Computed values

Task: estimate the HISS result for Ni2Mo3O8 [No. 186] (remark: doubtful).
Answer: calculated largest energy gap near the Fermi level 3.350 eV
In experiments on it, the band gap is 1.7 eV (polar hexagonal A2Mo3O8 (kamiokite type), single crystal, optical transmittance).

Task: estimate the HSE06 hybrid DFT result for the (100) face of Cs2TeCl4Br2 [No. 139] (d_slab = 15.1 Å).
Answer: calculated minimum direct energy gap 3.330 eV

Q: What does HSE06 hybrid DFT give for the (11-20) surface of ZnWN2 [P63/mmc] (4.3 Å film)?
A: The EA is 3.71 eV.

Q: What does DFT (PBEsol) give for the (10-10) face of IrF3 (iridium(III) fluoride) [No. 167] (d_slab = 5.7 Å)?
A: The ionisation energy is 6.26 eV.

Task: estimate the HSE06 hybrid DFT result for the Si_{i}^{0} defect in CaZn4Si3 [No. 123] (calculated in a cell of 32 atoms).
Answer: N(E) within ~0.4 eV of EF 0.177 states/eV per atom

Task: estimate the r2SCAN meta-GGA result for a neutral Au vacancy (site 2 of 2) in MnPd12Au3 [P4/mmm] (32-atom cell).
Answer: N(E) within ~0.4 eV of EF 1.002 states/eV per atom, spin polarisation in the vicinity of the Fermi level -12.50 % and maximum local spin moment 4.309 Bohr magnetons

Q: What does LAK give for the (001) surface of MgCuP [P4/nmm] (12.2 Å film)?
A: The ionisation energy is 3.09 eV.

Task: estimate the r2SCAN+D4 result for the V_{N}^{0} defect (site 3 of 4) in ordered In0.5Al0.5N [No. 31] (32-atom host supercell, chemical potentials taken from the elemental phases).
Answer: defect formation enthalpy ΔHf 4.76 eV